When CdBiI [P21/m] is calculated with DFT (LDA), the lowest q = 0 optical phonon frequency ν_opt (minus sign if imaginary) is 25.71 1/cm.
When NaGaSb [C2/m] is calculated with PET-OMat-S (machine-learned potential) (remark: without LO-TO splitting), the highest phonon wavenumber at q = 0 (without LO–TO splitting) is 210 1/cm.
We ran DFT-r2SCAN on TiNi4Au [F-43m] (at 10 GPa) and found that its volume is 11.7 Å^3/atom.
When CdSnSTe [Cm] (at 1.5 GPa) is calculated with PET-OMat-S (machine-learned potential), the volume is 26.4 Å^3/atom.
We ran r2SCAN+rVV10 on Ta3B2 [P4/mbm] (+1.5% uniaxial strain along [100], other dimensions held) and found that its DOS within ~0.2 eV of E_F is 0.245 states/eV per atom.
When Sc2S [P63mc] (at 3 GPa) is calculated with DFT-r2SCAN, the a-axis lattice constant is 3.499 Å, the unit-cell edge length c is 11.35 Å, the calculated density is 3.367 g cm⁻³, the mean nearest-neighbor separation is 2.536 Å, the minimum first-shell coordination distance d_min of S is 2.535 Å and the maximum first-shell S–neighbour separation r_max is 2.538 Å.
We ran DFT-PBEsol on Ba2AlO3Br [P4/nmm] and found that its m_e* is 0.55 mₑ.
We ran MACE-MPA-0 (machine-learned potential) on LaMnTiSn2 [I-4m2] (remark: without LO-TO splitting) and found that its highest phonon wavenumber at q = 0 (without LO–TO splitting) is 219 1/cm.
When NbW2Al6 [C222] is calculated with PET-MAD-S 1.6 (machine-learned potential), the ΔH_f is -0.10 eV per atom.
When C15H30InN3O3S3 [P-1] is calculated with r2SCAN+D3(BJ), the a-axis lattice constant is 9.510 Å, the unit-cell parameter b is 9.587 Å, the unit-cell edge length c is 13.43 Å, the calculated density is 1.577 g cm⁻³, the mean nearest-neighbor separation is 1.180 Å and the minimum first-shell coordination distance d_min of O is 1.265 Å. As measured, C15H30InN3O3S3 (P-1) has a = 9.588, b = 9.74, c = 13.79 Å (single crystal, 203 K, single-crystal X-ray diffraction, on the paper's own axes).
We ran DD-RSH-CAM on MnC4N6 [P42/mnm] (remark: not the ground state) and found that its largest local magnetic moment (spin contribution) is 4.654 μB. Measurements on MnC4N6 (Pnnm) find an ordered moment of 4.61 μB (for Mn, neutron powder diffraction).
We ran DFT-r2SCAN on Au2CdGeTe4 [I-42m] and found that its ΔH_f is -0.16 eV per atom.
We ran DFT-HSE06 on CrRh [Amm2] and found that its computed band gap is 0.00 eV.
We ran DFT (LDA) on rock-salt YSe [Fm-3m] and found that its DOS within ~0.2 eV of E_F is 0.519 states/eV per atom and its ⟨v_F⟩ is 8.129 10⁵ m/s.
When YNaPb2S4 [P2/m] is calculated with DFT-HSE06, the calculated density is 5.574 g cm⁻³, the mean nearest-neighbor separation is 2.823 Å, the a-axis lattice constant is 7.045 Å, the unit-cell parameter b is 4.087 Å, the unit-cell edge length c is 7.137 Å and the β (conventional cell) is 108.4 °.
We ran PBEsol+DMFT on YHfFe2CGe2 [Cm] and found that its computed band gap is 0.00 eV.